Calculated properties

Crystal  Symmetry  System  observed  Method  Remark  Result
V2N3  P-3m1  (10-10) surface, 7.2 Å film  -  DFT (PBEsol)  -  work function Φ 3.75 eV
orthorhombic ordered Hf0.25Zr0.75O2  Pmm2  neutral O vacancy defect (Vac(O)) (site 3 of 6), 24-atom cell, from the pure elements  -  SevenNet-0 (machine-learned potential)  -  ΔE_f 6.05 eV
(110) orthorhombic CoPt2Ni surface  Pmmm  4.4 Å film  -  PET-OMat-S (machine-learned potential)  -  γ_surf 1.68 J/m2
Hf2Zr3S10  C2/m  sheet, 1 layer  -  r²SCAN+D3(BJ)  -  electron affinity χ 5.22 eV
MgCd2ZnTe4  Cm  -  -  MS2  doubtful: it includes the strain energy of another functional's geometry  heat of formation -0.51 eV/atom
monoclinic CsRbGe2Cl6  Pm  -  -  DFT (PBEsol)  doubtful  orientationally averaged effective hole mass (harmonic average) 2.127 m0
(110) orthorhombic YAlSi surface  Cmcm  14.9 Å film  -  DFT (PBE)  -  γ_surf 1.40 J/m2
(001) monoclinic Hg2P3Cl surface  C2/c  3.7 Å film  -  PBE+D3  -  ionization potential (IP) 5.31 eV
trigonal TaNbC  P3m1  -  -  DFT (PBE)  -  electronic DOS in a window of about ±0.4 eV centered on the Fermi energy 0.360 states/eV per atom
trigonal ordered AlSe0.25S0.75  P3m1  P substituting for Se (P(Se)), 1 in 4  -  PBE+D3(BJ)  -  substitution energy 1.94 eV
tetragonal thorium oxysulfide (ThOS)  P4/nmm  (100) slab, 5.9 Å film  -  DFT (PBEsol)  -  γ_surf 1.24 J/m2
GaAlO3  R32  -  GaAlO3 (alloy, R-3c): band gap = 6.45 eV (film, XPS energy-loss onset)  HSE06@PBE  -  calculated widest DOS gap near the Fermi level E_F 5.511 eV; calculated gap between the highest occupied and lowest unoccupied levels 5.511 eV